DFT results

Formula  Symmetry  Case  experimental value  Theory  Remark  Result
ScZr2PdCu2Al3  Amm2  -  -  HSE  -  mean atomic volume 17.0 Å^3/atom
CaB2S4  Cccm  -  -  SevenNet-0 (machine-learned potential)  -  mean atomic volume 18.0 Å^3/atom
ordered Si₀.₁₂₅Ge₀.₈₇₅  P4̄m2, no. 115  at p = 4 GPa  -  LDA  -  mean atomic volume 20.8 Å^3/atom
Pt5Ga  P-62m  -  -  r²SCAN  -  density of states within about 0.2 eV of the Fermi energy 0.976 states/eV per atom
tritin tetroxide (Sn₃O₄)  P2₁/c, no. 14  -  Sn3O4 (P21/c): band gap = 2.46 eV (powder, nanostructure, UV-vis diffuse reflectance)  HSE  -  calculated bandgap energy 2.79 eV
Nb₂W₄Mo₃  P3̄m1, no. 164  -  -  PET-OMAD-S (machine-learned potential)  -  ΔE_f -0.04 eV atom⁻¹
V₂Pd  Fmmm, no. 69  -  -  vdW-DF2  -  density of states within about 0.2 eV of the Fermi energy 1.002 states/eV per atom; ⟨v_F⟩ 3.194 10⁵ m/s; ħω_p (directional average) 5.148 eV; direction-averaged ρλ 7.488 10⁻¹⁶ Ω m²
barium metaniobate (BaNb₂O₆)  Pbam, no. 55  -  -  PET-OMat-S+D3(BJ) (machine-learned potential)  -  min. optical phonon freq. at Γ (imag. as negative) 54.82 cm^-1
BaSrCa₂Bi₂O  I4mm, no. 107  -  -  r²SCAN  -  calculated bandgap energy 0.96 eV
Ta₃Mo₃Al₂C₄  P3̄m1, no. 164  -  -  HSE  -  mean atomic volume 12.7 Å^3/atom
PtPdSi  F4̄3m, no. 216  -  -  LDA  without LO-TO splitting  top zone-centre optical mode 339 cm^-1
ZnSiN2  I-42d  +2.4% biaxial strain in the (001) plane  -  r²SCAN  -  mean atomic volume 10.4 Å^3/atom
RuCuAl2  Fm-3m  -  -  LDA (VWN)  -  density of states within about 0.2 eV of the Fermi energy 0.398 states/eV per atom; ⟨v_F⟩ 6.926 10⁵ m/s
AgCu2Cl4  I-4  -  -  GFN1-xTB (tight binding)  -  density of states within about 0.2 eV of the Fermi energy 2.399 states/eV per atom; VRH shear modulus G 4.88 GPa; E_VRH 13.39 GPa; c11 20.72 GPa; c12 15.74 GPa; c13 15.23 GPa
AlGa₁₁  Cm, no. 8  -  -  PET-OMAD-S (machine-learned potential)  -  mean atomic volume 21.5 Å^3/atom
chalcopyrite cadmium germanium arsenide  -  sheared by +3.6% between the [001] and [110] axes  -  PET-OMAD-S (machine-learned potential)  -  min. optical phonon freq. at Γ (imag. as negative) 40.94 cm^-1
cadmium(II) oxide (CdO)  P3₂21, no. 154  lattice fixed to that of HgO  -  PBEsol+D3(BJ)  -  density of states within about 0.4 eV of the Fermi energy 0.137 states/eV per atom
Ti₃GaB  Cmcm, no. 63  -  -  PET-OMAD-S (machine-learned potential)  -  θ_D^el 524.0 K
CaPt₃P  P4mm, no. 99  -  -  PET-MAD-S 1.6 (machine-learned potential)  -  B_0 146 GPa
AuCaSb  F4̄3m, no. 216  -  -  HSE  -  density of states within about 0.4 eV of the Fermi energy 0.029 states/eV per atom; highest Γ-point phonon frequency of the simulation cell 203.4 cm^-1
GeSi₈C  R3m, no. 160  at p = 8 GPa  -  HSE  -  density of states within about 0.2 eV of the Fermi energy 0.020 states/eV per atom
CoNiAgAl  Pmm2, no. 25  -  -  GGA-PBEsol  -  density of states within about 0.2 eV of the Fermi energy 0.890 states/eV per atom; ⟨v_F⟩ 2.479 10⁵ m/s; spin polarization near the Fermi level -40.02 %; VRH shear modulus G 54.76 GPa; E_VRH 147.4 GPa; maximum atom-resolved spin moment 0.835 μ_B
Cs4HFBr2  P2/m  -  -  LDA  -  ΔE_f -1.74 eV atom⁻¹
SrNiSi  P4/nmm, no. 129  -1% isotropic strain within the (001) plane  -  r²SCAN  -  strain perpendicular to the (001) plane 0.980 %